Calculated properties

Compound  Symmetry  Case  experiment  Theory  Remark  Result
zinc-blende ZnSe  F-43m  (110) surface, 6.0 Å film  surface energy = 0.6 J/m² ((110) face, fracture energy, fracture experiments)  DFT (PBE)  -  E_surf 0.4 J/m²
ScNbC2  R-3m  -  -  DFT (PBEsol)  -  lattice parameter a 3.175 angstrom; cell length c 15.78 angstrom; theoretical density 5.856 g/cm^3; mean NN distance 2.236 angstrom; shortest interatomic distance 2.216 angstrom
CaBiS2F  -  two-dimensional crystal  -  DFT (PBEsol)  -  ionisation energy 5.1 eV
nickel diarsenide  -  thin (111)-oriented layer, about 10 Å thick  -  DFT (r2SCAN)  -  average DOS within approximately ±0.2 eV of the Fermi level 0.420 states/eV per atom
PdNi2  No. 71  (100) face, 4.0 Å film  -  BLYP  -  average DOS within approximately ±0.2 eV of the Fermi level 1.676 states/eV per atom; spin polarization near the Fermi level -79.80 %; maximum local spin moment 0.888 μB
SnSi4  No. 12  -  -  MACE-MPA-0 (machine-learned potential)  -  E_form 0.1 eV per atom
MoSSe  No. 8  bromine on the sulfur site (site 1 of 4), 25% Br  -  DFT (LDA)  doubtful  net spin magnetic moment per cell 0.429 μB; maximum local spin moment 0.239 μB
Ru3Ga4  No. 2  aluminum on the gallium site (6-fold site), under -0.5% of biaxial strain in the (100) plane, 1 in 20  -  DFT (PBEsol)  -  substitutional energy -0.2 eV
Sn3Se5S  R3  -  Sn3Se5S (alloy, P-3m1): optical gap = 1.41 eV (300 K, piezoreflectance)  DFT (LDA)  -  computed direct band gap 0.654 eV
carbon  -  two-dimensional crystal  -  revPBE+D3(BJ)  doubtful  work function φ 4.1 eV
Hf2ZrSnO8  No. 121  -  -  PBE+D3(BJ)  -  E_form -3.0 eV per atom
ZrSn2S6  -  two-dimensional crystal  -  HSE06@PBE  -  ionisation energy 7.5 eV